DFT results

CaSi₂ (space group P4₃32) (cell parameters taken from SrSi₂) was studied in PBE, where its K0 equals 43 GPa. InSb (space group P4/mmm) was studied in PBEsol, where its cell volume per atom equals 28.0 Å³/atom. As measured, InSb (F-43m) has a volume of 34.12 Å³/atom (diffraction). AlCu₂Pt₂ (space group I4/mmm) was studied in PBE, where its theoretical density equals 13.14 g/cm³, its mean nearest-neighbour distance equals 2.572 angstrom, its lattice parameter a equals 2.870 angstrom, its unit-cell edge length c equals 16.69 angstrom and its average distance from the Pt site to its 8 nearest neighbors equals 2.660 angstrom. SnNi₂Co₂Ge (space group P3m1) was studied in SevenNet-l3i5 (machine-learned potential), where its lowest zone-center optical phonon frequency (negative if imaginary) equals 72.21 cm⁻¹. sphalerite-type CdSe was studied in r²SCAN, where its theoretical density equals 5.496 g/cm³, its mean nearest-neighbour distance equals 2.658 angstrom, its lattice parameter a equals 6.139 angstrom and its average distance from the Se site to its 4 nearest neighbors equals 2.658 angstrom. In experiments on it, the density is 5.66 g/cm³ (zinc blende) and a = 6.05 Å (β (cubic)). Cu₄LiPAs₂ (space group P4/mmm) (under an applied pressure of 16 GPa) was studied in optB86b-vdW, where its electronic DOS in a window of about ±0.2 eV centered on the Fermi energy equals 0.285 states/eV per atom. Within PBE, ZnCu₅O₆ (space group Amm2) is found to have an electronic DOS in a window of about ±0.4 eV centered on the Fermi energy of 0.557 states/eV per atom. Within LDA (VWN), costibite CoSbS (under an applied pressure of 7.5 GPa) is found to have an electronic DOS in a window of about ±0.2 eV centered on the Fermi energy of 0.174 states/eV per atom. Within CHGNet 0.3.0 (machine-learned potential), rutile (TiO₂) is found to have a cell volume per atom of 10.7 Å³/atom. Experiment gives it a volume of 10.41 Å³/atom (diffraction). Within PBE+D3(BJ), H₂O (space group P4₂nm) is found to have a ΔHf of -1.03 eV per atom. In experiments on H2O (ice, P63/mmc), the formation enthalpy is -292.72 kJ/mol (298 K). VMnC₂ (space group P6̄m2) (uniaxial ε_[0001] = -3%, ε⊥ = 0) was studied in PBE, where its electronic DOS in a window of about ±0.2 eV centered on the Fermi energy equals 0.433 states/eV per atom and its mean Fermi speed equals 2.415 10⁵ m/s. Within PBE, NiAs-type MnSb (space group P63/mmc) (remark: without LO-TO splitting) is found to have a maximum zone-center phonon frequency (no LO-TO splitting) of 227 cm⁻¹.